NiZnGaBi(11-20) surface (space group #156), 8.1 Å thin film; DFT-LDA; work function 4.51 eV
VGeSi(110) surface (space group #22), 4.1 Å thin film; DFT (PBE); work function 4.15 eV
HfTi2N3 (space group I4/mmm), (110) surface, 8.7 Å film; DFT (PBE); work function 2.42 eV
LiCoO2 (space group P4/mmm), (110) surface, 6.3 Å film; DFT (PBE); work function 4.72 eV; vs experiment: LiCoO2 (R-3m): work function = 4.36 eV (p-type)
Pd2Ga(001) surface (space group #62), 15.6 Å thin film; DFT (PBEsol); work function 4.61 eV
CaBeTiPb2 (space group P4/nmm), (100) surface, 9.0 Å film; r2SCAN meta-GGA; work function 3.46 eV
Hg2PI (space group R3m), sheet, 3 layers; DFT-LDA (remark: doubtful); work function 4.00 eV
NbSiAs(100) surface (space group #129), 5.2 Å thin film; DFT (PBEsol); work function 4.60 eV
Au3Cd2(001) surface (space group #12), 14.2 Å thin film; PW91; work function 4.16 eV
LiHg3, (0001) thin film, thickness t ≈ 7 Å; DFT (PBEsol); work function 4.11 eV
L10 NiPd(110) surface (space group #123), 7.5 Å thin film; DFT (PBEsol); work function 5.09 eV
PbO-type iron monotelluride, two-dimensional crystal, 3 layers thick; DFT (PBE); work function 4.19 eV; vs experiment: FeTe (P4/nmm): work function = 4.43 eV (film, 10 layers, (001) face, UPS)